Crystal & Symmetry & System & Method & Remark & Atomic volume [Å3/atom] & lab value \\
\hline
monoclinic CoGe$_{2}$I$_{6}$ & C2/m & - & rVV10 & - & 34.8 & - \\
orthorhombic Ir$_{6}$Cu$_{3}$Mg$_{2}$Zn & Cmm2 & - & SOGGA & - & 13.8 & - \\
tetragonal TlO & I4/mmm & - & PET-OMAD-S (machine-learned potential) & - & 20.0 & - \\
monoclinic Cu$_{2}$SiSe$_{3}$ & Cc & - & PBEsol & - & 20.3 & - \\
monoclinic ordered Cs$_{2}$Si$_{0.5}$Ge$_{0.5}$S$_{3}$ & Cm & at 8 GPa & HSE06 & - & 26.3 & - \\
GaBNAs & P-6m2 & - & PBEsol+D3(BJ) & doubtful: it relaxed to a cell whose proportions differ from the given one's by over 8% & 15.0 & - \\
tetragonal Ti$_{4}$CN & I$\bar{4}$m2 & - & PBEsol & - & 12.7 & - \\
rhombohedral Mg$_{4}$Rh$_{3}$Ir & R$\bar{3}$m & - & HSEsol & - & 14.3 & - \\
orthorhombic ZrV$_{5}$Ga$_{2}$N$_{2}$ & Amm2 & - & vdW-DF3-opt1 & - & 12.4 & - \\
monoclinic Ti$_{4}$TaWAl$_{6}$ & C2/m & - & r2SCAN & - & 15.9 & - \\
tetragonal Cs$_{2}$CdZrO$_{4}$ & I$\bar{4}$ & - & MACE-MPA-0 (machine-learned potential) & - & 23.4 & - \\
rhombohedral CdGaSbS & R3m & -2.4% biaxial strain in the (11-20) plane & MS-PBEl & - & 26.8 & - \\
monoclinic Sr$_{6}$In$_{2}$GaSi$_{3}$ & C2 & - & HSE06 & - & 31.3 & - \\
monoclinic W$_{3}$Pt & P2/m & - & HSEsol & - & 15.4 & - \\
orthorhombic InGa$_{2}$Sb$_{2}$P & Cmc2$_{1}$ & - & r2SCAN & - & 27.5 & - \\
tetragonal NiPtAu$_{8}$ & P4/m & - & PBEsol & - & 16.1 & - \\
InGa4P3Sb2 & R3m & - & r2SCAN & - & 24.7 & - \\
α-CaF$_{2}$ & - & - & PBEsol & - & 13.3 & volume 13.59 Å³/atom (diffraction) \\
NbRuIrCo & Pmmm & +0.8% biaxial strain in the (001) plane & HSE03+SOC & - & 13.7 & - \\
MnTlAl2 & I4/mmm & - & PET-OMat-S (machine-learned potential) & not the ground state & 17.2 & - \\
rhombohedral Pb$_{3}$Zn$_{2}$S$_{4}$Te & R3m & - & HISS & - & 29.8 & - \\
orthorhombic Fe$_{2}$InB$_{2}$ & Cmmm & - & PET-OMat-S (machine-learned potential) & - & 10.5 & - \\
Po3Se2S4 & P1 & - & PET-MAD-S 1.6+D3(BJ) (machine-learned potential) & - & 27.7 & - \\
L12-ordered Ni$_{3}$Co & - & +0.8% biaxial strain in the (001) plane & r2SCAN+rVV10 & doubtful: the cells may be in different spin or electronic states, so their differences needn't come from the stated change & 10.5 & - \\
orthorhombic NbPd$_{3}$ & Fmmm & - & OFR2 & - & 15.0 & NbPd3 (I4/mmm): volume 14.90 Å³/atom (diffraction) \\
tetragonal AgCuAl$_{6}$ & P4/mmm & - & PBEsol & - & 15.6 & - \\
Si2CGe & I-42d & -1.5% biaxial strain in the (001) plane & r2SCAN & - & 14.6 & - \\
orthorhombic BeZnSeTe & Pmm2 & +1% uniaxial strain along [001] & r2SCAN & - & 22.7 & - \\
monoclinic B$_{5}$N$_{2}$P$_{2}$As & Cm & - & r2SCAN+SOC & - & 9.5 & - \\
trigonal In$_{4}$Ga$_{2}$Sb$_{5}$As & P3m1 & - & PBEsol & - & 31.5 & - \\
kesterite-type ZnCu2GeS4 & - & +2% biaxial strain in the (100) plane & r2SCAN & - & 18.8 & - \\
rhombohedral ordered Sn$_{0.9}$Si$_{0.1}$ & R3m & - & PET-OMat-S (machine-learned potential) & - & 35.0 & - \\